First-principles data

HSE06 gives Cr3Mo3Ge2 in R-3 (2 + 2 superlattice) a heat of formation of 0.31 eV per atom.

AM05 predicts that NaLiSc2S4 in P3m1 (1:1 superlattice) has an average electron effective mass of 0.75 m₀.

PBEsol predicts that Mo3MnInSnC2 in P3m1 (2:2 superlattice) (remark: doubtful) has a DOS within ~0.4 eV of E_F of 0.654 states/eV per atom.

HSE06 gives LuScSe4 in P4/nmm (2:2 superlattice) (remark: doubtful: it includes the strain energy of another functional's geometry) a heat of formation of -1.52 eV per atom.

HSE06 gives BaPtGaGe2 in I4mm a mean atomic volume of 21.7 Å3/atom.

LDA predicts that SnPbSb2O4ICl in Amm2 (1:1 superlattice) (remark: doubtful) has an average electron effective mass of 0.61 m₀.

rev-vdW-DF2 predicts that a sheet of GaTeSiAs (two layers, turned 180°, Te over As) (remark: doubtful) has an electron affinity (EA) of 4.77 eV.

SevenNet-0 (machine-learned potential) gives CaAg2 in P6/mmm a heat of formation of -0.29 eV per atom. When CaAg2 (KHg2 type, Imma) is measured, the formation enthalpy is -72.31 kJ/mol, or -0.2498 eV/atom (solution calorimetry).